DFT results

- AlHgLaSe$_4$ in Ama2, No. 40: r2SCAN meta-GGA V/N 26.8 A^3/atom
- Al$_2$As$_2$Mg in R$\bar{3}$m, No. 166: HSE06 hybrid DFT V/N 21.4 A^3/atom
- AlLiSb$_4$Sn$_2$ in I$\bar{4}$, No. 82: r²SCAN+rVV10 V/N 31.8 A^3/atom
- Ni3ZnGaGe in P-6m2, no spin: r2SCAN meta-GGA V/N 13.8 A^3/atom
- YRhH4 in Cmcm: r2SCAN meta-GGA V/N 9.1 A^3/atom
- As$_2$BaPd$_2$ in C2/m, No. 12: r²SCAN+rVV10 V/N 21.0 A^3/atom
- B$_2$Co$_2$CuRh$_2$ in Cmmm, No. 65: DFT (PBEsol) V/N 10.0 A^3/atom
- Ba3Pd2Bi2S in P63/mmc: r2SCAN meta-GGA V/N 32.3 A^3/atom
- F$_{11}$PSi$_2$ in P3m1, No. 156: r²SCAN+rVV10 V/N 15.3 A^3/atom
- B$_2$CNp in R$\bar{3}$m, No. 166: r2SCAN meta-GGA V/N 11.4 A^3/atom
- MgB2H6 in R-3: r2SCAN meta-GGA V/N 8.6 A^3/atom
- Al$_3$B$_4$HfMg$_4$ in P3m1, No. 156: r2SCAN meta-GGA V/N 14.7 A^3/atom
- Bi$_2$NaRb$_4$ in R$\bar{3}$m, No. 166: r²SCAN+rVV10 V/N 44.5 A^3/atom
- As$_2$CrRu$_2$Ti in R3m, No. 160: r2SCAN meta-GGA V/N 16.0 A^3/atom
- BaLi$_2$Sn in Pmmn, No. 59: r²SCAN+rVV10 V/N 28.0 A^3/atom
- MgNb2B4 in Immm: r2SCAN meta-GGA V/N 10.5 A^3/atom
- H$_6$RuSr$_2$ in Fm$\bar{3}$m, No. 225: r2SCAN meta-GGA V/N 12.2 A^3/atom [measured: volume 12.19 Å³/atom (diffraction)]
- AgBaS$_3$Y in C2/m, No. 12: r2SCAN meta-GGA V/N 24.8 A^3/atom
- B$_2$O$_9$W$_2$ in Pc, No. 7: r2SCAN meta-GGA V/N 14.7 A^3/atom
- MnPb$_4$Se$_5$ in R$\bar{3}$m, No. 166: r²SCAN+rVV10 V/N 27.0 A^3/atom
- SrPdAsP in Amm2: r2SCAN meta-GGA V/N 23.0 A^3/atom
- PbInSeI in P63mc: r2SCAN meta-GGA V/N 35.1 A^3/atom
- HfTlPb in P4/nmm: r2SCAN meta-GGA V/N 25.7 A^3/atom
- Cs$_3$Ga$_5$In$_4$ in I$\bar{4}$m2, No. 119: r2SCAN meta-GGA V/N 30.0 A^3/atom
- Li$_2$NiSn$_2$ in I4$_1$/amd, No. 141: r2SCAN meta-GGA V/N 18.0 A^3/atom
- BaS$_2$ in I4/mcm, No. 140: r²SCAN+rVV10 V/N 27.2 A^3/atom [measured: BaS2 (C2/c): volume 29.04 Å³/atom (diffraction)]
- BF$_6$Na$_3$ in Fm$\bar{3}$m, No. 225: r²SCAN+rVV10 V/N 10.4 A^3/atom
- IrLu$_2$NbRu$_2$ in P4/mmm, No. 123: DFT (PBEsol) V/N 17.1 A^3/atom
- LiBiS2 in I41/amd: r2SCAN meta-GGA V/N 21.6 A^3/atom
- Cs$_2$O$_3$Sn$_2$ in I4/mmm, No. 139: r²SCAN+rVV10 V/N 25.5 A^3/atom [measured: Cs2O3Sn2 (Pnma): volume 26.63 Å³/atom (diffraction)]
- N$_3$SiV in Cc, No. 9: r2SCAN meta-GGA V/N 13.5 A^3/atom
- NiP$_2$Ta in P6$_3$/mmc, No. 194: r2SCAN meta-GGA V/N 14.0 A^3/atom